MACE-MPA-0 (machine-learned potential) run on RhCu4 in No. 87 finished: volume = 12.5 Å³/atom
r2SCAN run on AgCuAl2Se2Te2 in C2 finished: volume = 25.9 Å³/atom
PET-OMat-S (machine-learned potential) run on TlAgSe in No. 129 finished: volume = 26.6 Å³/atom; vs observed: TlAgSe (Pnma): volume = 25.11 Å³/atom (diffraction)
r2SCAN run on CoZnGe in Amm2 finished: volume = 14.4 Å³/atom
MACE-MPA-0 (machine-learned potential) run on Fe2CoNi2Ir7 in No. 65, (1+1) SL finished: volume = 13.3 Å³/atom
PET-OMAD-S (machine-learned potential) run on wurtzite cadmium selenide finished: volume = 28.2 Å³/atom; vs observed: volume = 28.05 Å³/atom (diffraction)
EAM (force field) run on Ti2Cu3 in No. 139 finished: volume = 14.2 Å³/atom; vs observed: volume = 13.77 Å³/atom (diffraction)
r2SCAN run on ordered Ag2Si0.5Ge0.5STe2 in No. 8, (2+2) SL finished: volume = 27.4 Å³/atom
PET-OMat-S (machine-learned potential) run on FeCoRuGe in No. 156, (3+3) SL finished: volume = 12.7 Å³/atom
AM05 run on CVMo in No. 164, (2+2) SL finished: volume = 11.5 Å³/atom
r2SCAN+D3(BJ) run on USbAsO6 in Cm, 1 + 1 superlattice finished: volume = 14.3 Å³/atom
PBEsol run on Ba2Au2GaSn in No. 26, (1+1) SL finished: volume = 26.3 Å³/atom
r2SCAN+rVV10 run on TiCu5 in No. 65 finished: volume = 12.2 Å³/atom
PET-OMat-S (machine-learned potential) run on AgInSeS in No. 156, (3+3) SL finished: volume = 21.6 Å³/atom
r2SCAN+D3(BJ) run on NbSeS in No. 160, (4+4) SL finished: volume = 20.7 Å³/atom
PET-OMat-S (machine-learned potential) run on Zr3AlB in No. 221 finished: volume = 19.6 Å³/atom
r2SCAN+rVV10 run on 2H-tungsten telluride in No. 194 finished: volume = 25.8 Å³/atom
HSE06+D3 run on strontium astatide (SrAt2) in No. 164 finished: volume = 50.0 Å³/atom
MACE-MPA-0 (machine-learned potential) run on Ti3In in No. 59 finished: volume = 18.2 Å³/atom
r2SCAN run on A15 Ti3Pt finished: volume = 15.9 Å³/atom; vs observed: volume = 15.91 Å³/atom (diffraction)
PET-MAD-S 1.6 (machine-learned potential) run on HgCu2SbS4 in I-42m finished: volume = 21.9 Å³/atom
PBEsol run on ordered Pt3Al0.5Ga0.5 in No. 166, (2+2) SL finished: volume = 14.6 Å³/atom
HSE06 run on AgCuAlGaSe2Te2 in No. 5, (1+1) SL finished: volume = 26.2 Å³/atom
r2SCAN run on Mo4Ir2PtAg in No. 25 finished: volume = 15.1 Å³/atom
PET-OMat-S (machine-learned potential) run on ordered MnCoPtAl0.5Ga0.5 in No. 31, (2+2) SL finished: volume = 13.4 Å³/atom
SevenNet-l3i5 (machine-learned potential) run on ordered Ga0.5Al0.5O in No. 166 finished: volume = 11.3 Å³/atom
rVV10 run on CuAgSc2S4 in No. 82, (1+1) SL finished: volume = 22.9 Å³/atom
PBEsol run on CoPdMn2 in No. 166 finished: volume = 12.7 Å³/atom
r2SCAN+D3(BJ) run on NaSrSb in No. 216 finished: volume = 36.4 Å³/atom
PBEsol run on NaAlTe2 in No. 164 finished: volume = 26.5 Å³/atom
r2SCAN run on cubic calcium zirconium oxide in No. 221 finished: volume = 13.9 Å³/atom; vs observed: volume = 12.99 Å³/atom (diffraction)
r2SCAN run on ZrTiO4 in Pmma, 2 + 2 superlattice finished: volume = 11.7 Å³/atom